| Crystal | Space group | experimental value | Method | V/N [Å3/atom] |
|---|---|---|---|---|
| KNaThF₆ | #147 | volume = 15.10 Å³/atom (diffraction) | r²SCAN+rVV10 | 14.6 |
| FePd₂Cu₂Be₅ | #123 | - | r2SCAN meta-GGA | 10.3 |
| PdI₄Cl₂ | #109 | - | DFT (PBE) | 120.6 |
| LaHf2TaO8 | P2 | - | r2SCAN meta-GGA | 13.0 |
| NbI4 | P21/c | - | r²SCAN+rVV10 | 35.8 |
| CaSiO₃ | #140 | CaSiO3 (P-1): volume = 13.36 Å³/atom (diffraction) | DFT (PBE) | 9.4 |
| Sr₂MgWO₆ | #12 | - | r2SCAN meta-GGA | 12.4 |
| BaCdSiS4 | I222 | - | HSEsol | 25.7 |
| BeSbF₅ | #2 | - | r²SCAN+rVV10 | 13.2 |
| Sc₆Be₁₆Ge₇ | #174 | - | r2SCAN meta-GGA | 13.1 |
| NaCu₄S₄ | #164 | - | r2SCAN meta-GGA | 16.8 |
| Yb3Si5 | P-62m | - | r2SCAN meta-GGA | 19.8 |
| La₅Ni₂Sn | #140 | - | r2SCAN meta-GGA | 28.4 |
| AlSb₂Te₂Br₅ | #2 | - | r²SCAN+D4 | 36.4 |
| 2H-LiTaSe₂ | #194 | - | r2SCAN meta-GGA | 18.0 |
| Gd2MnFeC4 | Amm2 | - | r2SCAN meta-GGA | 12.8 |